formula & space group & case & functional & remark & result & measured \\
\hline
P$_{2}$S$_{6}$Tl$_{2}$ & Immm, No. 71 & temperature: 600, carriers: holes, doping: 19 & r²SCAN & - & AMSET peak σS² along the most favorable axis divided by σS² along the least favorable axis at equal p-type doping and 600 K 11.4; dimensionless figure of merit at 600 K, optimized over hole concentration, for an assumed phonon thermal conductivity 0.17; hole deformation potential 1.2 eV; ion-clamped dielectric constant passed to AMSET 5.8 & - \\
Ba$_{3}$MoO$_{6}$ & Fm$\bar{3}$m, No. 225 & - & r²SCAN & - & magnetization M 0.00 Bohr magnetons per atom & - \\
ZrAsTe & Immm & - & r²SCAN & - & atomic volume 24.1 Å³ per atom & - \\
S$_{2}$Sc$_{4}$Se & R$\bar{3}$m, No. 166 & - & r²SCAN & - & theoretical density 3.87 g/cm^3; signed distance to the hull of all other phases (positive above) 33 meV per atom; cohesion energy 5.23 eV atom⁻¹; total DOS at the Fermi energy 0.46 per eV per atom & - \\
P$_{2}$Sc$_{3}$Te & P6$_{3}$/mmc, No. 194 & - & Ziman's formula (on r²SCAN's electron-phonon coupling, with PBEsol's spin-orbit correction) & - & d ln ρ$_{e}$-ph/dT at T = 300 K (r2SCAN, SOC-corrected where applicable) 0.401 % per K & - \\
BeTe & F$\bar{4}$3m, No. 216 & - & G0W0 with spin-orbit coupling & - & calculated bandgap energy 2.80 eV & band gap = 2.7 eV (zincblende) \\
Y4HfN5 & I4/m & - & r²SCAN & - & elastic shear modulus 141 GPa; Young's modulus 339 GPa & - \\
Cd$_{2}$Na$_{13}$ & P$\bar{1}$, No. 2 & ($\bar{2}$ 1 1)-oriented surface & r²SCAN+rVV10 & - & surface energy σ 0.30 J/m² & - \\
AlGeTe$_{3}$ & P$\bar{3}$1m, No. 162 & - & r²SCAN+D4 & - & static dielectric constant κ 13.9 & - \\
Hf$_{3}$N$_{2}$Si & P6$_{3}$/mmc, No. 194 & - & r²SCAN & - & atomic volume 13.7 Å³ per atom & - \\
Sc3TeSe3 & I4132 & - & r²SCAN & - & magnetization M 0.00 Bohr magnetons per atom & - \\
Gd$_{2}$O$_{6}$TiZn & P2$_{1}$/c, No. 14 & (1 1 1)-oriented surface & r²SCAN & - & ionization potential (IP) 6.28 eV & - \\
IP$_{5}$Sr$_{8}$ & I$\bar{4}$, No. 82 & - & AMSET without the carriers' screening of phonons (r²SCAN's bands fitted to HSE06's, with spin-orbit coupling) & - & ratio of POP to total scattering rate for holes in the pristine crystal at T = 600 K 99 %; AMSET peak σS² along the most favorable axis divided by σS² along the least favorable axis at equal p-type doping and 600 K 1.0; p-type PF_max (AMSET, best axis, 600 K) 4.11 μW/(cm K²); p-type conductivity at p = 10¹⁹ cm⁻³ and 600 K (AMSET) 9 S/cm; μ$_{p}$ from AMSET at 600 K and 10¹⁹ holes/cm³ 6 cm² V⁻¹ s⁻¹ & - \\
monoclinic Li$_{2}$O$_{4}$S & - & - & DD-r²SCANH & - & DD-r²SCANH E$_{g}$(min. direct) − E$_{g}$(fundamental) 0.03 eV & - \\
CoO$_{6}$TeZn$_{2}$ & C2/c, No. 15 & - & r²SCAN+U & - & theoretical density 6.08 g/cm^3; signed distance to the hull of all other phases (positive above) 15 meV per atom & - \\
La5Fe2B6 & R-3m & (0001) surface & r²SCAN+rVV10 & - & surface energy σ 0.84 J/m² & - \\
Ni7Ir & Fm-3m & - & PBEsol & - & theoretical density 11.44 g/cm^3; signed distance to the hull of all other phases (positive above) 30 meV per atom; total DOS at the Fermi energy 1.86 per eV per atom & - \\
CGeNbV & P6$_{3}$mc, No. 186 & spin-orbit: if heavy & phonons alone in r²SCAN, at 300 K & - & ρ$_{ph}$(300 K) from r2SCAN with any SOC correction 30.37 μΩ-cm; electronic mean free path ℓ at T = 300 K from r²SCAN, with any spin–orbit coupling correction included 5.1 nm & - \\
Mg2GeO4 & Imma & - & Boltzmann equation in r²SCAN & - & r2SCAN BTE coherent share of κ$_{lat}$ at 300 K 3.82 %; κ$_{L}$,max/κ$_{L}$,min at 300 K (r2SCAN, BTE) 1.21; lattice thermal conductivity along the least conductive direction at 300 K (BTE, r2SCAN) 19.07 W m⁻¹ K⁻¹; mean fractional phonon linewidth at T = 300 K from r²SCAN Boltzmann transport calculations 1.01 %; orientationally averaged κ$_{lat}$ at 300 K from r2SCAN 20.5 W m⁻¹ K⁻¹ & - \\
H$_{3}$LiMg & R3c, No. 161 & - & r²SCAN & - & bulk modulus 41 GPa & - \\
CN$_{2}$O$_{4}$Pr$_{2}$Si & P$\bar{1}$, No. 2 & - & HSE06 & 4f levels left out & calculated bandgap energy 5.10 eV & - \\
TiW & Cmmm, No. 65 & - & PBEsol & - & magnetization M 0.00 Bohr magnetons per atom & - \\
Al$_{2}$Ca$_{3}$O$_{6}$ & R$\bar{3}$, No. 148 & - & r²SCAN+rVV10 & - & atomic volume 13.6 Å³ per atom & Al2Ca3O6 (Pm-3m): volume = 13.43 Å³/atom (diffraction) \\
Al$_{2}$Si$_{2}$Sr$_{3}$ & Immm, No. 71 & - & r²SCAN & - & lowest principal value of ρ$_{e}$-ph at 300 K from the r2SCAN functional 32.12 μΩ-cm & - \\